[vdW-DF2] gamma′-Fe4N: volume = 11.7 Å³ per atom; vs expt.: Fe4N (P-43m): volume 10.89 Å³/atom (diffraction)
[r2SCAN+rVV10] trigonal EuMg2Sb2 [P-3m1]: formation energy = -0.91 eV per atom
[RPBE, Reuss's bound, as under hydrostatic pressure] kagome metal CsTi3Bi5: bulk modulus = 13 GPa
[optB88-vdW] geikielite (MgTiO3): elastic constant C33 = 265 GPa, elastic constant C44 = 79.8 GPa, elastic constant C66 = 94.2 GPa
[r2SCAN] cubic Y3Sc2Al3O12 [Ia-3d]: volume = 11.7 Å³ per atom; vs expt.: volume 11.55 Å³/atom (diffraction)
[LAK] cubic Ta [Im-3m]: volume = 18.9 Å³ per atom; vs expt.: volume 18.01 Å³/atom (diffraction)
[PBE] AlB2-type TaB2 [P6/mmm]: isotropic shear modulus = 196 GPa, isotropic Young's modulus = 484 GPa, isotropic Poisson's ratio = 0.235, elastic constant C11 = 596 GPa, elastic constant C12 = 142 GPa, elastic constant C13 = 208 GPa; vs expt.: shear modulus 228 GPa (powder), Young's modulus 551 GPa (powder)
[r2SCAN+D4] tetragonal Th3Si2 [P4/mbm]: volume = 25.5 Å³ per atom; vs expt.: volume 25.50 Å³/atom (diffraction)
[optB86b-vdW] SnP2S6 [R3]: calculated least direct gap = 1.29 eV
[rev-vdW-DF2] rhombohedral AgBiP2Se6 [R-3]: calculated least direct gap = 1.19 eV; vs expt.: smallest direct gap 1.67 eV (at 20 K, by thermoreflectance, on a thin flake)
[revPBE] GdIn3 [Pm-3m]: lattice constant a = 4.719 Å; vs expt.: a = 4.61 Å (AuCu3 type, X-ray diffraction)
[HSE06+D3] hcp Er (remark: 4f moments left out): magnetic moment = 0.64 μB per atom; vs expt.: saturation moment per atom 9.1 μB (low-temperature saturation magnetization)